DFT results

1. CdHf2O6Sr (space group P42/nmc, No. 137): HSE06 calculated smallest direct gap 4.79 eV, calculated electronic band gap Eg with SOC included 4.79 eV
2. cupric oxide (space group R-3c, No. 167): r²SCAN+U+rVV10 V/N 12.7 A^3/atom; vs experimental value: CuO (C2/c): volume 9.85 Å³/atom (diffraction)